Computed values

- AuInAt4 (I-4), on the lattice of AgInAt4: HSE06 calculated smallest direct gap 1.737 eV
- SrO2 (Cmcm): LDA volume per atom 16.4 Å3/atom; vs measured: SrO2 (I4/mmm): volume = 13.76 Å³/atom (diffraction)
- Rb2TeO2F4 (I4/m): r2SCAN lowest ω_opt(Γ) (< 0 if imaginary) 60.11 cm^-1, mean clamped-ion dielectric constant 2.115, long-wavelength index of refraction (isotropic average) 1.454, linear birefringence (e-ray index minus o-ray index) 0.044
- BiCd3ClI2 (Pm): PBEsol formation energy per atom -0.48 eV/atom
- delta-AuSn (P63/mmc), +2.4% biaxial strain in the (0001) plane: WC (remark: without LO-TO splitting) ω_max(Γ) 172 cm^-1
- GaIn3P2Sb2 (Pmm2): HSE06 calculated smallest direct gap 0.442 eV
- Sn3Si6C (Imm2), +2% biaxial strain in the (001) plane: TASK N(E) within ~0.2 eV of E_F 0.136 states/eV per atom
- SnSi5 (I-4m2): r2SCAN (remark: without LO-TO splitting) ω_max(Γ) 483 cm^-1
- Mo5La (P4/mmm): r2SCAN lattice constant a 3.180 angstrom, c lattice constant 10.76 angstrom, calculated density 9.439 g cm⁻³, mean nearest-neighbour distance 2.770 angstrom, average distance between La and its 14 nearest neighbours 3.310 angstrom
- zinc-blende CdTe (F-43m), +1% uniaxial strain along [001]: MS2 calculated VBM–CBM gap 1.00 eV; vs measured: unstrained CdTe (zinc blende, F-43m): band gap = 1.5 eV
- Al5CuTa2 (P4/mmm): r2SCAN calculated density 7.523 g cm⁻³, mean nearest-neighbour distance 2.690 angstrom, lattice constant a 3.805 angstrom, c lattice constant 8.545 angstrom, average of the 12 shortest interatomic distances from the Ta site 2.804 angstrom
- V2AlYO8 (I-4): r2SCAN lowest ω_opt(Γ) (< 0 if imaginary) -177.8 cm^-1, mean clamped-ion dielectric constant 5.062, long-wavelength index of refraction (isotropic average) 2.250, linear birefringence (e-ray index minus o-ray index) -0.146
- In2ZnSe4 (P-42m), -2% biaxial strain in the (001) plane: HISS volume per atom 26.6 Å3/atom; vs measured: unstrained In2ZnSe4 (I-4): volume = 26.60 Å³/atom (diffraction)
- GaMn2AgTe4 (I-42m): PBEsol (remark: not the ground state; without LO-TO splitting) ω_max(Γ) 198 cm^-1
- Ba3OS2 (P-3m1), +0.8% uniaxial strain along [1-100]: MACE-MPA-0 (machine-learned potential) strain-induced change in total energy 0.221 meV per atom, stress along the uniaxial loading direction (positive for tension) 0.298 GPa
- NaAgS (Cmme): TM (remark: doubtful: it relaxed to a cell whose proportions differ from the given one's by over 8%) m_e* 0.37 m₀
- Cd2RbBO3BrCl (R3): PBEsol bulk modulus B_0 23 GPa
- YAgOSe (P4/nmm): PBEsol+U calculated VBM–CBM gap 1.08 eV
- ZnTiSc2 (P4/mmm): PBEsol formation energy per atom -0.13 eV/atom
- MgAgBa2 (Amm2): SevenNet-l3i5 (machine-learned potential) volume per atom 43.0 Å3/atom
- Zn3BeS2Se2 (R3m): DD-r²SCANH calculated VBM–CBM gap 3.50 eV
- ZrTe (P4/nmm), -2.4% biaxial strain in the (001) plane: vdW-DF3-opt1 (remark: without LO-TO splitting) ω_max(Γ) 200 cm^-1
- RuSrO3 (I4/mcm), -2% uniaxial strain along [001]: r2SCAN lowest ω_opt(Γ) (< 0 if imaginary) -128.9 cm^-1
- CaSr3S4 (P4/mmm): ωB97X calculated VBM–CBM gap 8.13 eV